Calculated properties

We ran PBEsol+D3(BJ) on full-Heusler AuBa<sub>2</sub>Sb and found that its E<sub>f</sub> is -0.93 eV atom⁻¹.
We ran DFT-PBEsol on GaPtBa [P4/nmm] and found that its D(E) averaged from about 0.2 eV below to about 0.2 eV above E<sub>F</sub> is 0.741 states/eV per atom, its Drude plasma energy ħω_p averaged over directions is 3.710 eV, its ω<sub>p</sub> (basal plane) is 4.073 eV, its free-carrier plasma energy in the c direction is 2.847 eV, its bulk resistivity × MFP, directional mean is 16.97 10⁻¹⁶ Ω m² and its product of resistivity and electron mean free path in the ab plane is 15.10 10⁻¹⁶ Ω m².
When ordered Mg<sub>0.75</sub>Zn<sub>0.25</sub>Se [R-3m] is calculated with DFT-PBEsol, the volume per atom is 19.8 Å³ per atom.
We ran MACE-MPA-0+D3(BJ) (machine-learned potential) on ordered MoS<sub>0.5</sub>Se<sub>1.5</sub> [C2/m] and found that its volume per atom is 19.7 Å³ per atom.
We ran PET-MAD-S 1.6 (machine-learned potential) on GaAgSe<sub>2</sub>O<sub>8</sub> [C2/m] (remark: without LO-TO splitting) and found that its highest Γ-point phonon frequency is 950 1/cm.
When ordered LaPtSb<sub>0.25</sub>As<sub>0.75</sub> [Imm2] is calculated with DFT (r2SCAN), the volume per atom is 23.3 Å³ per atom.
We ran mBJ on Na<sub>3</sub>TeO<sub>3</sub>F<sub>3</sub> [R3] (at 12 GPa) and found that its theoretical smallest direct gap is 5.718 eV.
When NaAlAsH [P63mc] is calculated with hybrid DFT (HSE06), the E<sub>f</sub> is -0.51 eV atom⁻¹.
When Sb₂SSeTe [P2₁/m, No. 11] is calculated with PET-OMat-S+D3(BJ) (machine-learned potential), the frequency of the lowest Γ-point optical mode (negative values denote imaginary frequencies) is 52.96 1/cm.
When dolomite-type MgSrC<sub>2</sub>O<sub>6</sub> is calculated with r2SCAN+D4, the volume per atom is 11.4 Å³ per atom.
When Sc4GeO8 [C2/m] (on the lattice of Ga4GeO8) is calculated with DFT (r2SCAN), the static ε<sub>r</sub> is 13.7.
We ran DFT (r2SCAN) on ordered Ru<sub>3</sub>ZnSi<sub>1.5</sub>Ge<sub>0.5</sub> [I4mm] (remark: doubtful: the cell and its end members may not have kept one structure) and found that its Ru<sub>3</sub>ZnSi<sub>2</sub>–Ru<sub>3</sub>ZnGe<sub>2</sub> mixing energy (P4/mmm endmembers as reference) is 10.80 meV/atom.
When TiNb2B4 [Immm] is calculated with LAK, the volume per atom is 10.4 Å³ per atom.
Measurements on unstrained BaAl2O4 (P6322) find a volume of 14.88 Å³/atom (diffraction). We ran DFT (r2SCAN) on BaAl2O4 [Ama2] (+2% biaxial strain in the (001) plane) and found that its volume per atom is 15.2 Å³ per atom.
When AuAlF6 [R-3] (on the lattice of CuAlF6) is calculated with SevenNet-0 (machine-learned potential), the frequency of the lowest Γ-point optical mode (negative values denote imaginary frequencies) is -37.89 1/cm.
In the lab, Mg0.5Zn0.5O (alloy) shows a band gap of 4.5 eV (film, metastable solid solution). We ran hybrid DFT (HSE06) on MgZnO2 [I41/amd] and found that its theoretical band gap is 3.76 eV.